Computed values

Al₄SbAs₃ (P4̄3m)
functional: LDA
remark: doubtful
static dielectric constant κ: 12.4

SrMg₂Sb₂ (P3̄m1), on the lattice of SrMg2Bi2
functional: PBEsol
static dielectric constant κ: 17.2

RbLiO (P4/nmm)
functional: PBEsol
remark: doubtful
static dielectric constant κ: 9.6

Cu3Al2InO6 (C2/m)
functional: PBEsol
static dielectric constant κ: 9.4

Li₄IBr₃ (Pm3̄m)
functional: LDA
static dielectric constant κ: 19.8

BeZnSeTe (P3m1)
functional: PBEsol
static dielectric constant κ: 9.3

GaBP₂ (P3m1)
functional: PBEsol
remark: doubtful
static dielectric constant κ: 11.2

Cu₃Sc₂GaO₆ (C2/m)
functional: PBEsol
static dielectric constant κ: 13.1

B₃N₂P (I4̄m2)
functional: PBE
static dielectric constant κ: 9.3

GaAl2PAs2 (Cm)
functional: PBEsol
static dielectric constant κ: 12.2

Li₂CaPbO₄ (I4̄2m)
functional: PBEsol
static dielectric constant κ: 12.2

Si₂As₂O (Cmc2₁)
functional: PBEsol
static dielectric constant κ: 12.0

zinc-blende GaP (F4̄3m), -3% biaxial strain in the (111) plane, other dimensions held
functional: PBEsol
static dielectric constant κ: 12.0
measured: unstrained GaP (zincblende, F-43m): static permittivity 11 (300 K)

InBN2 (P-4m2), -3% biaxial strain in the (001) plane, other dimensions held
functional: PBEsol
remark: doubtful
static dielectric constant κ: 15.5

ceria (CeO2) (Fm-3m)
functional: PBEsol
static dielectric constant κ: 28.2
measured: static permittivity 21

Li8Se3O (Pm-3m)
functional: PBEsol
static dielectric constant κ: 15.8

Al4AsP3 (P-43m)
functional: PBEsol
remark: doubtful
static dielectric constant κ: 10.8

hexagonal GaN, -1.6% biaxial strain in the (11-20) plane
functional: PBEsol
static dielectric constant κ: 10.1
measured: unstrained GaN (hexagonal, P63mc): static permittivity 9 (298 K)

Li₈SeO₃ (Pm3̄m)
functional: PBEsol
static dielectric constant κ: 11.8

c-BP, +3% biaxial strain in the (001) plane
functional: PBEsol
static dielectric constant κ: 9.4
measured: unstrained BP (cubic, F-43m): static permittivity 11 (298 K)

YScInN₃ (P3m1)
functional: PBEsol
static dielectric constant κ: 45.4

AlB₂N₂P (I4̄m2)
functional: PBEsol
remark: doubtful
static dielectric constant κ: 11.2

InAl₂P₂As (I4̄m2)
functional: PBEsol
static dielectric constant κ: 11.9

YScGaN₃ (P3m1)
functional: PBEsol
static dielectric constant κ: 50.4

antifluorite Na₂Te
functional: PBEsol
static dielectric constant κ: 7.6

LiAg₃Br₄ (Pm3̄m)
functional: PBEsol
static dielectric constant κ: 18.7

NaN3 (R-3m)
functional: PBEsol
static dielectric constant κ: 4.9
measured: static permittivity 6.4

TiSiO₄ (F4̄3m)
functional: PBEsol
static dielectric constant κ: 4.9
measured: Ti0.5Si0.5O2 (alloy): static permittivity 23 (sol-gel film calcined at 600 C, 0.5 kHz to 13 MHz, approximate)

delafossite CuAlO₂ (R3̄m), at 4 GPa
functional: PBEsol
static dielectric constant κ: 9.5
measured: CuAlO2 (R-3m) at ambient pressure: static permittivity 9.3 (single crystal, in the basal plane, infrared reflectance and fringe fit)

GaAl₂P₂As (Cm)
functional: PBEsol
static dielectric constant κ: 11.7

BPSe₄ (I4̄)
functional: PBEsol
static dielectric constant κ: 10.1

Cd₂TiSnO₆ (R3)
functional: PBEsol
static dielectric constant κ: 17.5